Calculated properties

Cu₃N (cuprous nitride) (space group Pm3̄m, no. 221), r²SCAN-relaxed geometry; r²SCAN0; calculated band gap: 1.63 eV; vs lab value: band gap 1.75 eV
chalcopyrite cadmium tin diarsenide; vdW-DF-cx; bulk modulus: 53 GPa
akimotoite (magnesium metasilicate) (space group R3̄, no. 148); HSE06+D3; bulk modulus: 225 GPa; vs lab value: bulk modulus 212 GPa (ilmenite structure, 298 K, adiabatic)
rutile manganese difluoride; optB88-vdW; volume: 13.2 Å³/atom; vs lab value: volume 13.11 Å³/atom (diffraction)
Mo₅Ge₃ (space group P6₃/mcm, no. 193); PBE0; spin moment of Mo: 0.54 μB
Bi₂Hg₃S₂Cl₈ (space group C2/m, no. 12), geometry: r2SCAN-rVV10; G₀W₀@r²SCAN, plus r²SCAN's shift by spin-orbit coupling; calculated band gap: 4.04 eV; vs lab value: band gap 3.26 eV (optical measurement)
cubic spinel cadmium dichromium tetraoxide; BLYP; lattice constant a: 8.768 Å; vs lab value: a = 8.567 Å (spinel)
CrB-type ZrPt; BEEF-vdW, with its ensemble's spread; energy of formation: -1.05 eV/atom; vs lab value: formation enthalpy -190 kJ/mol
Sc5Pb3 (space group P63/mcm); PET-OMATPES (a learned potential that was trained on r²SCAN), at its own relaxed structure and not DFT's; volume: 24.4 Å³/atom; vs lab value: volume 23.90 Å³/atom (diffraction)
ceria (CeO2) (space group Fm-3m); MS2 (remark: without LO-TO splitting); top optical phonon: 435 cm-1; vs lab value: highest zone-centre phonon 465 cm⁻¹ (fluorite)
garnet-type Co₃Al₂Si₃O₁₂; DFT (r2SCAN); energy of formation: -2.51 eV/atom
powellite (calcium molybdenum oxide); PBE+D3 (remark: of the electrons alone, at long wavelengths); refractive index: 1.99; birefringence: 0.00646; vs lab value: refractive index 2 (powellite), size of the birefringence 0.011 (powellite, at 589 nm)